DFT results

When NaCrF$_{3}$ (No. 9) is calculated with r²SCAN, the computed E$_{g}$ is 1.21 eV.
When tungsten pentaboride (No. 187) is calculated with r²SCAN, the B$_{0}$ is 289 GPa.
We ran r2SCAN+U on CoPtF$_{6}$ (No. 148) and found that its computed E$_{g}$ is 2.49 eV.
When sodium hydrogen phosphoramidate (No. 173) is calculated with HSE, the computed E$_{g}$ is 7.06 eV.
When Sc$_{8}$Ni$_{5}$Si$_{7}$ (No. 38) is calculated with GGA-PBE, the formation energy is -0.84 eV per atom.
When Aurivillius-phase La$_{2}$Bi$_{2}$Ti$_{3}$O$_{12}$ is calculated with r²SCAN, the magnetization M is 0.00 μB per atom.
When Cs$_{2}$CdTiTe$_{4}$ (No. 121) is calculated with r²SCAN, the B$_{0}$ is 17 GPa.
We ran GGA-PBE on clinopyroxene magnesium metagermanate (No. 15) and found that its formation energy is -2.12 eV per atom. Measurements on MgGeO3 (phase not stated) find a formation enthalpy of -1208.3 kJ/mol (298 K).
We ran r²SCAN on K4MgTe3O12 (R-3m) and found that its atomic volume is 13.6 Å3/atom.
When U2AsN2 (P-3m1) is calculated with r²SCAN, the magnetization M is 0.60 μB per atom.
We ran r²SCAN on Ba$_{2}$NiTcO$_{6}$ (No. 225) and found that its largest atomic magnetic moment is 1.68 Bohr magnetons, its spontaneous magnetization is 0.27 T, its spin polarization ratio at the Fermi energy (absolute value) is 100 % and its E(lowest non-FM order) − E(FM) is 8 meV per magnetic atom.
We ran r2SCAN+rVV10 on Mg3ZnS3Br2 (P3m1) (no spin) and found that its computed minimum direct energy gap is 2.00 eV.
We ran r2SCAN+U on Cs$_{2}$NiI$_{4}$ (No. 139) and found that its formation energy is -1.11 eV per atom.
When Co2HfSi (P63/mmc) is calculated with r2SCAN+rVV10, the atomic volume is 13.3 Å3/atom.
We ran r²SCAN on Rh$_{2}$TlGa (No. 194) and found that its formation energy is -0.21 eV per atom.
We ran GGA-PBE on rock-salt zirconium(IV) carbide (No. 225) and found that its modulus of elasticity in shear is 162 GPa and its Young modulus is 392 GPa. As measured, it has a shear modulus of 173 GPa (298 K) and a Young's modulus of 395 GPa (298 K).
When CsCoSe$_{2}$ (No. 71) is calculated with r2SCAN+rVV10, the formation energy is -0.75 eV per atom.
When KAlSi$_{3}$O$_{8}$ (No. 8) is calculated with r2SCAN0, the computed minimum direct energy gap is 9.51 eV, the volumetric mass density is 3.96 g/cm³ and the E$_{compound}$ − E$_{competing}$ phases is 150 meV/atom. Experiment gives KAlSi3O8 (amazonite (feldspar), P-1) a density of 2.56 g/cm³.
When KIr2P2 (I4/mmm) is calculated with r²SCAN, the volumetric mass density is 7.96 g/cm³, the E$_{compound}$ − E$_{competing}$ phases is -86 meV/atom, the cohesive energy per atom is 5.12 eV per atom and the density of states at the Fermi level is 0.22 per eV per atom.
When defect pyrochlore potassium metatantalate is calculated with GGA-PBE, the magnetization M is 0.00 μB per atom.
We ran GGA-PBE on CaO$_{2}$H$_{2}$ (No. 186) and found that its atomic volume is 10.4 Å3/atom. Experimentally, CaO2H2 (P-3m1) has a volume of 10.96 Å³/atom (diffraction).
We ran GGA-PBE on PtPb2 (I4/mcm) and found that its magnetization M is 0.00 μB per atom.
When Na$_{3}$Mn$_{5}$Si$_{8}$O$_{24}$ (No. 12) is calculated with r2SCAN+U+rVV10, the magnetization M is 0.55 μB per atom.
When BaPbMgF$_{6}$ (No. 107) is calculated with HSE, the formation energy is -3.37 eV per atom.